| Crystal | Space group | System | measured | Method | Remark | Result |
|---|---|---|---|---|---|---|
| double perovskite Cs2CuBiCl6 | - | - | - | PBEsol | doubtful | calculated band gap 0.84 eV |
| FeAu | R-3m | no spin | - | LDA | - | density of states within about 0.4 eV of the Fermi energy 2.063 states/eV per atom |
| C22H17N | C2, monoclinic | at 4 gigapascals | - | HSE06+D3 | - | calculated band gap 3.51 eV |
| Mn2Fe5Co | Imm2 | - | - | MACE-MPA-0 (machine-learned potential) | - | formation energy per atom 0.07 eV per atom |
| ZrNb4N5 | C2/m, monoclinic | - | - | r2SCAN | - | ⟨dNN⟩ (Zr site, 6-fold coordination) 2.225 Å |
| C24H18N6 | P-1, triclinic | at 1.5 gigapascals | C24H18N6 (P-1) at ambient pressure: volume = 10.20 Å³/atom (298 K, diffraction) | vdW-DF3-opt1 | - | cell volume per atom 8.6 Å3/atom |
| Rb2TlTb3S6 | C2/m, monoclinic | at 1 gigapascals | - | PBEsol | - | cell volume per atom 25.6 Å3/atom |
| Pb4Sn3S6Se | Cm | at 1 GPa | - | r2SCAN | - | calculated band gap 0.30 eV |
| Sc4PdPtAl2 | Pmm2, orthorhombic | - | - | PET-OMat-S (machine-learned potential) | without LO-TO splitting | highest optical phonon frequency at Γ 328 1/cm |
| Sn3SeTe2 | I4/mmm, tetragonal | under uniaxial strain of +0.5% in the [001] direction | - | WC | - | cell volume per atom 30.2 Å3/atom |
| Nb2WVO8 | Cmmm, orthorhombic | - | - | HSE06 | not the ground state; doubtful | cell volume per atom 11.2 Å3/atom |
| TiPtO4 | Cmmm, orthorhombic | - | - | r2SCAN+D3(BJ) | doubtful: the gap is so narrow that the bands may be crossed or inverted | calculated minimum direct band gap 0.112 eV |
| tetragonal YNbO4 | I41/a | -2% biaxial strain in the (001) plane | - | r2SCAN | - | E_onset (α = 10 μm⁻¹) 4.854 eV; R at 589 nm 14.60 %; real refractive index (589 nm) 2.237; extinction coefficient κ (λ = 589 nm) 0.000; real refractive index (193 nm) 2.545; extinction coefficient κ (λ = 193 nm) 0.831 |
| MnAlB | C2/m, monoclinic | (001) in-plane biaxial strain of +2.4% | - | r2SCAN | - | unit-cell parameter a 7.712 Å; b-axis length 2.998 Å; c 5.494 Å; D_calc 4.851 g/cc; nearest-neighbor distance averaged over all atoms 1.987 Å; shortest Al–X distance (X in the first shell) 2.176 Å |
| Mo5Mn3 | P4/mmm | - | - | PBEsol | - | density of states within about 0.2 eV of the Fermi energy 1.286 states/eV per atom; spin polarisation near the Fermi level 45.97 %; highest spin moment of any atom 1.159 μ_B |
| Sr3Ni | P6322, hexagonal | - | - | PBEsol | - | cell volume per atom 38.7 Å3/atom |